DFT results

Mg2AuSn (P4/mmm) by r²SCAN+SOC (remark: doubtful) => density of states within about 0.2 eV of the Fermi level 0.286 states/eV per atom
wurtzite ZnS (P63mc), +6.75% shear strain between [1-100] and [0001] by PET-OMat-S+D3(BJ) (machine-learned potential) (remark: without LO-TO splitting) => top optical phonon 341 cm⁻¹ [experiment: unstrained ZnS (F-43m): highest zone-centre phonon 277 cm⁻¹ (Raman scattering at room temperature)]
BeCu2SnSeS3 (No. 1) by DFT (PBEsol) => bulk modulus 81 GPa
ordered Hf0.5Ti1.5CN (No. 47) by DFT (PBEsol) (remark: without LO-TO splitting) => top optical phonon 717 cm⁻¹
FrRuCl4F2 (P-1) by PBEsol+SOC (remark: not the ground state) => net moment 0.37 μB per atom
BiSb3Se4Te2 (Pm) by rVV10 => energy of formation -0.21 eV per atom
LiHTe (P21/m) by DFT (PBEsol) => calculated band gap 1.24 eV
Co2N (No. 58), +2.4% biaxial strain in the (001) plane, other dimensions held by LDA (VWN) => calculated band gap 0.00 eV
HfNb2TaC4 (No. 25) by PET-OMat-S (machine-learned potential) => shear modulus (Hill average) 171.7 GPa, Young's modulus (Hill average) 426.6 GPa, Poisson's ratio (Hill average) 0.243, longitudinal speed of sound in a polycrystal 6.906 km/s, transverse speed of sound in a polycrystal 4.026 km/s, elastic Debye temperature 586.8 K
CoPt5 (No. 123) by r2SCAN meta-GGA => density of states within about 0.2 eV of the Fermi level 1.123 states/eV per atom, spin polarisation near the Fermi level -27.08 %, largest spin moment on one atom 2.251 μB
Pb4CGe3 (No. 115), -1.5% biaxial strain in the (001) plane by MACE-MPA-0 (machine-learned potential) => volume 27.8 Å³ per atom
TaWMo2N4 (Amm2) by optPBE-vdW => density of states within about 0.2 eV of the Fermi level 0.436 states/eV per atom
AcKSe2 (No. 166), on the lattice of AcTlSe2 by DFT (PBEsol) => calculated band gap 2.35 eV
TaSn (No. 139) by SG4 => calculated band gap 0.00 eV
Cu2Se (C2/m) by r²SCAN+D3(BJ) => lowest optical phonon at the zone centre (negative if imaginary) 64.59 cm⁻¹
ZrCo2As2 (No. 139) by PBEsol+SOC => density of states within about 0.2 eV of the Fermi level 0.511 states/eV per atom, largest spin moment on one atom 0.574 μB, largest orbital moment on one atom, in size 0.031 μB